When hexagonal GaTe (carriers: electrons) is calculated with a thermal average over PBEsol's bands (fitted to HSE06's, with spin-orbit coupling), the electron conductivity mass m*c from the HSE06 band structure is 0.280 m₀.
When a (1 0 3) slab of Ni14BeGe5 (nickel beryllium germanide) in No. 129 (spin polarisation off) is calculated with DFT-r2SCAN, the E_surf is 1.75 J/m2.
We ran r2SCAN+rVV10 on C40 TaSi2(11-20) and found that its E_surf is 2.56 J/m2.
When Cs6SBr(0 1 0) in No. 12 is calculated with r2SCAN+rVV10, the E_surf is 0.09 J/m2.
We ran DFT-r2SCAN on MoO2F2 in R32 and found that its shear modulus G is 9 GPa and its elastic modulus (E) is 22 GPa.
When SrCdO2 (strontium cadmium oxide) in No. 227 is calculated with HSE06 with spin-orbit coupling where it matters, at 300 K, the conduction-band DOS effective mass from HSE06 is 0.29 m₀.
When CuPd3O4 (copper palladium oxide) in No. 53 (temperature: 300) is calculated with Boltzmann equation in the hybrid HSE06 (remark: without scattering by spins), the average lattice thermal conductivity at 300 K from the Boltzmann transport equation (HSE06) is 73.97 W/mK, the lowest principal lattice thermal conductivity (LTC) at 300 K from an HSE06 phonon BTE calculation is 67.04 W/mK and the ratio of largest to smallest principal lattice thermal conductivity at 300 K from the phonon Boltzmann equation at the HSE06 level is 1.16.
When In3SnO6 (indium tin oxide) in No. 148 is calculated with DFT-r2SCAN, the shear modulus G is 52 GPa and the elastic modulus (E) is 139 GPa.
We ran r2SCAN+rVV10 on the (110) surface of Sc2GeSi in Amm2 and found that its E_vac − EF is 4.13 eV.
We ran DFT-HSE06 on MnTe in F-43m and found that its theoretical energy band gap is 2.79 eV. In the lab, MnTe (zincblende, F-43m) shows a band gap of 3.2 eV (film).
When LaSeS in No. 14 is calculated with r2SCAN+rVV10, the shear modulus G is 42 GPa and the elastic modulus (E) is 107 GPa.
When BaHo2PdO5 (barium holmium palladium oxide) in No. 127 is calculated with DFT-r2SCAN, the ΔHf is -3.00 eV/atom.
When a (0 1 1) slab of Hf2Sn4Ta2O13 (hafnium tin tantalum oxide) in No. 20 is calculated with DFT-r2SCAN, the E_surf is 0.97 J/m2.
When Li2Ti4O9 (lithium titanium oxide) in No. 158 is calculated with DFT-HSE06, the atomic volume is 9.9 A^3/atom.
When Mg19BeSe19S in No. 160 (gap: G0W0, wavelength: 589, thickness: 500) is calculated with r2SCAN with independent particles and G0W0's gap, at 589 nm, the refractive index at 589 nm (for photon energies below the direct gap) is 2.38 and the birefringence Δn at 589 nm for a photon energy below the direct gap is 0.013.
When GaIrSe3 (gallium iridium selenide) in No. 160 is calculated with r2SCAN+rVV10, the crystal density is 7.48 g/cm3 and the E_coh per atom is 4.25 eV/atom.
When AuSbTe in P212121 is calculated with r2SCAN+rVV10, the bulk elastic modulus is 35 GPa.
When Mg4Zr13O30 in P-1 is calculated with DD-RSH-CAM with spin-orbit coupling, the theoretical DD-RSH-CAM minimum direct gap minus fundamental gap is 0.05 eV.
We ran DFT-r2SCAN on Na2Ba4Sn7Sb2O24 in No. 2 and found that its ΔHf is -2.09 eV/atom.
When SiC in No. 148 is calculated with DFT-r2SCAN, the atomic volume is 14.3 A^3/atom. When SiC (51-layer polytype, R3m) is measured, the volume is 10.34 Å³/atom (diffraction).
We ran DFT-r2SCAN on SrPt2O4 (strontium platinum oxide) in No. 131 and found that its bulk elastic modulus is 65 GPa.
When Ba4PdP2 (barium palladium phosphide) in No. 122 (temperature: 300) is calculated with Boltzmann equation in r2SCAN+rVV10, the direction-averaged lattice contribution to the thermal conductivity at 300 K from Boltzmann transport theory at the r2SCAN level is 1.27 W/mK, the lattice thermal conductivity along the least conductive direction at 300 K (BTE, r2SCAN) is 1.20 W/mK, the max-to-min anisotropy ratio of the phonon thermal conductivity at 300 K from r²SCAN BTE calculations is 1.16, the mean phonon Γ/ω at 300 K (r2SCAN BTE) is 2.43 % and the r2SCAN BTE coherent share of κ_lat at 300 K is 11.97 %.
When the (20-25) surface of TlBa2NbO6 in R-3 is calculated with DFT-r2SCAN (remark: may be polar), the E_surf is 1.06 J/m2.
We ran HSE06+D3 on KZnGaAs2 (potassium zinc gallium arsenide) in No. 62 and found that its theoretical lowest direct bandgap is 0.83 eV, its crystal density is 4.91 g/cm3 and its ΔE vs. competing phases is 9 meV atom⁻¹.